[DFT (PBEsol)] trigonal ordered Sn0.125Si0.875 (space group P3m1), Mg_Si (site 1 of 7), substituted fraction x = 1/28: a = 3.917 Å, lattice parameter c = 13.19 Å, average distance from the dopant site to its 4 nearest neighbors = 2.559 Å, relative variation of the volume per atom = 1.638 %
[DFT (PBEsol)] B27 TiSi, Sb_Si, with 6.25% antimony: a = 6.489 Å, lattice parameter b = 3.657 Å, lattice parameter c = 4.994 Å, average distance from the dopant site to its 9 nearest neighbors = 2.682 Å, relative variation of the volume per atom = 2.185 %
[DFT (PBEsol)] TiSSe, sheet: a = 3.410 Å, avg. NN distance r_NN = 2.443 Å, distance between the outermost atomic planes = 2.976 Å, average distance from Ti to its 6 nearest neighbors = 2.470 Å
[DFT (PBEsol)] orthorhombic ordered Sn0.5Si0.5O2 (space group C222_1): a = 7.208 Å, lattice parameter b = 7.238 Å, lattice parameter c = 7.476 Å, crystallographic density D_x = 3.590 g/cm^3, avg. NN distance r_NN = 1.688 Å, minimum nearest-neighbour distance = 1.636 Å
[DFT (PBE)] wurtzite MgS (space group P63mc): a = 4.050 Å, lattice parameter c = 6.486 Å, crystallographic density D_x = 2.031 g/cm^3, avg. NN distance r_NN = 2.463 Å, average distance from Mg to its 4 nearest neighbors = 2.465 Å; vs measured: MgS (cubic, Fm-3m): density 2.68 g/cm³ (298 K)
[DFT (PBE)] monoclinic LiSbSe2 (space group P2_1/m): a = 5.796 Å, lattice parameter b = 5.746 Å, lattice parameter c = 5.948 Å
[r2SCAN meta-GGA] spinel CdCr2S4 (space group Fd-3m): a = 10.28 Å; vs measured: a = 10.247 Å (cubic spinel, 300 K, X-ray diffraction)
[DFT (PBEsol)] Ge3Si3N8 (space group Pm): a = 7.813 Å, lattice parameter b = 2.994 Å, lattice parameter c = 7.844 Å, crystallographic density D_x = 4.316 g/cm^3, avg. NN distance r_NN = 1.762 Å, β (conventional cell) = 119.7 °
[r2SCAN meta-GGA] hexagonal Li2AgP (space group P6_3/mmc), Cd_Li, with 25% cadmium: a = 4.359 Å, lattice parameter c = 7.968 Å, average distance from the dopant site to its 11 nearest neighbors = 2.919 Å
[DFT (PBE)] Fe6PtPd (space group P4/mmm), Ag substituting for Pt, 1 in 4: a = 5.283 Å, lattice parameter c = 3.733 Å, average distance from the dopant site to its 12 nearest neighbors = 2.661 Å, relative variation of the volume per atom = 0.265 %
[DFT (PBE)] HfZr4CN4 (space group Cm): a = 10.80 Å, lattice parameter b = 3.260 Å, lattice parameter c = 7.987 Å
[DFT (PBEsol)] Ga2AsSb (space group R3m): a = 4.169 Å, lattice parameter c = 40.82 Å
[r2SCAN+D3(BJ)] hexagonal ordered GaSe0.5S0.5 (space group P6_3mc): a = 3.665 Å, lattice parameter c = 15.80 Å, crystallographic density D_x = 4.526 g/cm^3, avg. NN distance r_NN = 2.392 Å, average interlayer spacing = 7.898 Å
[PBE+D3(BJ)] trigonal SbTe (space group P-3m1), P_Te (site 3 of 3), substituted fraction x = 1/18: a = 4.251 Å, lattice parameter c = 23.40 Å, average distance from the dopant site to its 6 nearest neighbors = 3.008 Å, relative variation of the volume per atom = -1.712 %
[DFT (PBEsol)] C15 ZrV2, Co_V, substituted fraction x = 1/16: a = 7.236 Å, average distance from the dopant site to its 6 nearest neighbors = 2.493 Å, relative variation of the volume per atom = -0.878 %
[r2SCAN meta-GGA] monoclinic YScInN3 (space group C2/m), Cd_In (site 2 of 2), with 16.7% cadmium: a = 10.44 Å, lattice parameter b = 4.721 Å, lattice parameter c = 6.702 Å, average distance from the dopant site to its 6 nearest neighbors = 2.486 Å, relative variation of the volume per atom = 0.382 %
[DFT (PBEsol)] orthorhombic SrLaGaO4 (space group Imm2), ε_biaxial = -1.5%, strain plane (100): a = 3.783 Å, lattice parameter b = 3.890 Å, lattice parameter c = 12.30 Å
[DFT (PBEsol)] rhombohedral Zr2IrAuSn2 (space group R3m), Ru_Ir, substituted fraction x = 1/4: a = 4.506 Å, average distance from the dopant site to its 8 nearest neighbors = 2.705 Å, relative variation of the volume per atom = -0.014 %
[r2SCAN meta-GGA] ThCr2Si2-type BaPd2As2, Y_Ba, substituted fraction x = 1/5: a = 4.486 Å, lattice parameter c = 10.28 Å, average distance from the dopant site to its 18 nearest neighbors = 3.387 Å, relative variation of the volume per atom = -2.842 %
[DFT (PBEsol)] malayaite (CaSnSiO5), Ga_Si, substituted fraction x = 1/4: a = 6.672 Å, lattice parameter b = 8.959 Å, lattice parameter c = 7.301 Å, average distance from the dopant site to its 4 nearest neighbors = 1.837 Å, relative variation of the volume per atom = 2.180 %
[DFT (PBE)] orthorhombic ordered PtGe0.5Si0.5 (space group Pmn2_1): a = 3.661 Å, lattice parameter b = 5.802 Å, lattice parameter c = 6.071 Å, crystallographic density D_x = 12.64 g/cm^3, avg. NN distance r_NN = 2.479 Å, average distance from Pt to its 6 nearest neighbors = 2.578 Å
[r2SCAN meta-GGA] cubic Mg4Ag3Au (space group Im-3m): a = 6.582 Å
[DFT-LDA] monoclinic ordered CuIn0.5Al0.5O2 (space group P2/m): a = 5.345 Å, lattice parameter b = 3.024 Å, lattice parameter c = 5.920 Å, β (conventional cell) = 107.9 °
[r2SCAN+D3(BJ)] 1T-PtTe2: a = 4.042 Å, lattice parameter c = 5.258 Å; vs measured: a = 4.01, c = 5.201 Å (CdI2 type)
[DFT (PBEsol)] calcite CaCO3: a = 4.994 Å, lattice parameter c = 16.88 Å; vs measured: a = 4.989, c = 17.044 Å (calcite, powder, 300 K, energy-dispersive XRD)
[r2SCAN meta-GGA] orthorhombic AuAg9In2 (space group Cmmm): a = 5.828 Å, lattice parameter b = 17.69 Å, lattice parameter c = 4.201 Å, crystallographic density D_x = 10.72 g/cm^3, avg. NN distance r_NN = 2.904 Å, average distance from In to its 12 nearest neighbors = 2.953 Å
[DFT (PBEsol)] trigonal ordered Ge0.75Si0.25 (space group P3m1): a = 3.960 Å, lattice parameter c = 13.05 Å
[DFT (PBE)] 2H-Ag, ε_biaxial = -0.75%, strain plane (0001): a = 2.911 Å, lattice parameter c = 4.835 Å; vs measured: unstrained Ag (P63/mmc): a = 2.93, c = 4.79 Å (diffraction)
[DFT-LDA] alpha-WB (space group I41/amd), Ta substituting for W, 12.5% Ta: a = 3.108 Å, lattice parameter c = 16.85 Å, average distance from the dopant site to its 7 nearest neighbors = 2.350 Å, relative variation of the volume per atom = 0.866 %
[r2SCAN+D3(BJ)] monoclinic ordered Sn0.5Ge0.5Bi2Se4 (space group Cm): a = 26.98 Å, lattice parameter b = 4.107 Å, lattice parameter c = 7.111 Å, crystallographic density D_x = 7.019 g/cm^3, avg. NN distance r_NN = 2.819 Å, β (conventional cell) = 95.01 °
[DFT (PBE)] monoclinic Si2CGe (space group Cm): a = 11.52 Å, lattice parameter b = 3.448 Å, lattice parameter c = 6.240 Å, crystallographic density D_x = 3.827 g/cm^3, avg. NN distance r_NN = 2.042 Å, β (conventional cell) = 99.57 °
[DFT (PBEsol)] RbAu3Se2 (space group P-3m1): a = 6.047 Å; vs measured: a = 6.112 Å (single crystal, single-crystal diffraction)